Task: estimate the GGA-PBEsol result for IrCo (R-3m) (+1.2% uniaxial strain along [0001]).
Answer: mean transverse normal strain -0.193 %

Q: What does SevenNet-l3i5 (machine-learned potential) give for NaPb (P4/mmm)?
A: The volume is 29.4 A^3/atom.
Experiment gives NaPb (I41/acd) a volume of 31.04 Å³/atom (diffraction).

Task: estimate the GGA-PBE result for HfZr3O8 (P2).
Answer: mass density 6.344 g/cm^3, avg. NN distance rNN 2.054 angstrom, unit cell dimension a 4.971 angstrom, unit-cell edge length b 5.797 angstrom, c 5.270 angstrom and β angle of the conventional unit cell 90.30 °

Q: What does MACE-MPA-0 (machine-learned potential) give for Pb2TiTaO6 (P4/mmm) (remark: without LO-TO splitting)?
A: The ω_max(Γ) is 541 cm^-1.